Simulation summary

Crystal	Space group	Theory	Volume [Å³/atom]	experiment
intermetallic Ru₂OsIr₃Zn₂	No. 187	PBE	14.1	-
intermetallic KCaBi	No. 129	HSE06	41.1	-
CrMnFe₄As₂ (chromium manganese iron arsenide)	No. 129	r²SCAN	13.8	-
RbPb₂Br₅ (rubidium lead bromide)	No. 140	HSEsol	32.0	volume = 32.05 Å³/atom (diffraction)
LiPd₂GaO₆ (lithium palladium gallium oxide)	No. 15	r²SCAN	11.7	-
Fe₂Se₃ (iron selenide)	No. 44	r²SCAN	24.4	-
BaFeO₃ (barium iron oxide)	No. 139	r²SCAN	12.4	BaFeO3 (R3m): volume = 13.08 Å³/atom (293 K, diffraction)
Sn₂SiO₆	No. 136	PBE	10.9	-
AgCd2GaS4	Pmn21	r²SCAN	23.4	volume = 23.30 Å³/atom (293 K, diffraction)
LaNd₂Ta₃O₁₂ (lanthanum neodymium tantalum oxide)	No. 36	r²SCAN	13.5	-
NbBr₄ (niobium bromide)	No. 64	r2SCAN+rVV10	28.4	NbBr4 (C2/m): volume = 28.93 Å³/atom (298 K, diffraction)
CuMnFeSe₃ (copper manganese iron selenide)	No. 21	r²SCAN	22.6	-